- orthorhombic tridymite (SiO2) in C2221: Vashishta (force field) V/N 14 A^3/atom; vs lab value: volume 15.08 Å³/atom (diffraction)
- In5GaP4Sb2 in C222, uniaxially strained by +1% along [010]: MACE-MPA-0 (machine-learned potential) V/N 29 A^3/atom
- InAl2GaAsBi3 in Pm, at 1 GPa: HSE06 V/N 30 A^3/atom
- Zr3PtS4Se4 in P3m1: rVV10 V/N 24 A^3/atom